Compound	Symmetry	Case	Functional	Result	experiment
lead dioxide	Pnnm	at 4.5 gigapascals	MACE-MPA-0 (machine-learned potential)	volume 14.2 Å³/atom	PbO2 (P42/mnm) at ambient pressure: volume = 13.87 Å³/atom (diffraction)
rocksalt sodium bromide	-	at 3 gigapascals	DFT (PBEsol)	theoretical smallest direct gap 4.414 eV	NaBr (rock-salt, Fm-3m) at ambient pressure: band gap = 7.5 eV (approximate)